Crystal, Symmetry, System, Method, Remark, Calculated bandgap [eV], experiment
CoGe2, Cmce, +1% biaxial strain in the (001) plane, GGA-PBE, -, 0.00, "unstrained CoGe2 (phase not stated): band gap 0 eV (metallic, no gap)"
Al3PAs2, Imm2, "uniaxial [010] strain of +2%, laterally clamped", PBE0@PBE, -, 2.74, -
ordered Ge0.25Si0.75, R3m, -1.5% biaxial strain parallel to (0001), GGA-PBEsol, -, 0.27, -
CdLi2GeO4, C2/m, -, GW (G₀W₀@PBEsol), -, 3.73, -
cuprous oxide, Pn-3m, "ε_biax = +1.5% in the (001) plane, all other strains zero", PBE0, -, 2.76, "unstrained Cu2O (cuprite, Pn-3m): band gap 2.17 eV (single crystal, 1.2 K, optical absorption)"
LiInTe2, R3m, -1% biaxial strain in the (0001) plane, optB88-vdW, doubtful: the gap is so narrow that the bands may be crossed or inverted, 0.07, "unstrained LiInTe2 (chalcopyrite, I-42d): band gap 1.46 eV"
LiSbO2, P4mm, under uniaxial strain of -0.8% in the [110] direction, HSE06@PBE, "doubtful: the step to a band edge, which was taken from another method's bands, may not hold here", 2.03, -
nickel bromide, -, 2D slab, HSE, -, 3.26, -
indium phosphide, -, under uniaxial strain of +1.6% in the [001] direction, GW (G₀W₀@PBE), -, 1.10, "unstrained InP (sphalerite, F-43m): band gap 1.35 eV (at Γ)"
AlB5P6, Amm2, under an applied pressure of 3 GPa, rev-vdW-DF2, -, 0.00, -
Mn2SeTe, -, sheet, LDA, -, 0.00, -
GeSi4C5, I-4m2, "+2.4% uniaxial strain along [110], other dimensions held", LDA, -, 1.30, -
GaAlN2, P3m1, -, HSE06@PBE, -, 4.11, -
TiSi2O6, C2, under an applied pressure of 10 GPa, optB88-vdW, -, 4.39, -
ordered Rb0.5Na0.5TaO3, P4/mmm, -, LAK, -, 2.78, -
t-zirconia, -, -, GW (G₀W₀@LDA), -, 5.75, band gap 5.8 eV (tetragonal)
CuIr2, I4/mcm, "ε_biax = +2% in the (001) plane, all other strains zero", GGA-PBE, -, 0.00, -
SnTeO4, Cmmm, at 5 GPa, GW (G₀W₀@PBE), -, 1.35, -
ordered Ge0.5Si2.5N4, R-3m, under an applied pressure of 3 GPa, HSE06@PBE, -, 3.69, -
CdI2-type iridium ditelluride, -, +1.5% biaxial strain parallel to (11-20), r²SCAN, -, 0.00, "unstrained IrTe2 (C2/m): band gap 0 eV (a metal, no gap)"
ordered Sc0.75In0.25N, Cmmm, -, GW (G₀W₀@PBEsol), -, 1.73, -
NiO8Cl2, -, "2D slab, isotropic in-plane strain of +1%", GGA-PBEsol, -, 1.39, -
ordered ZnSe0.75S0.25, Pm-3m, -, HSE, -, 0.00, -
monoclinic silver telluride, -, -, HSEsol, -, 0.00, "band gap 0.1 eV (α, monoclinic)"
In2GaBi3, C222, -1.6% biaxial strain in the (100) plane, PBE+D3(BJ), -, 0.00, -
AlIn2P2As, P3m1, -, GW (G₀W₀@LDA), -, 0.88, -
ScGeBi3Se7, P3m1, -, LDA, -, 0.59, -
ordered In0.75Al0.25Sb0.5As0.5, C2, -, rev-vdW-DF2, -, 0.00, -
LiNbCl6, R-3, -2.4% uniaxial strain along [0001], GW (G₀W₀@PBE), -, 3.70, -
ordered In0.5Ga0.5N, P3m1, ordered P3m1 structure with 25% unlike-atom pairs, mBJ, -, 1.36, "In0.5Ga0.5N (alloy, wurtzite, P63mc): band gap 1.75 eV (film, 295 K, optical absorption)"
Mo2S2SeTe, P3m1, -, r²SCAN, -, 0.40, -
Al3In3P2Sb4, P3m1, under an applied pressure of 0.5 GPa, LDA, -, 0.00, -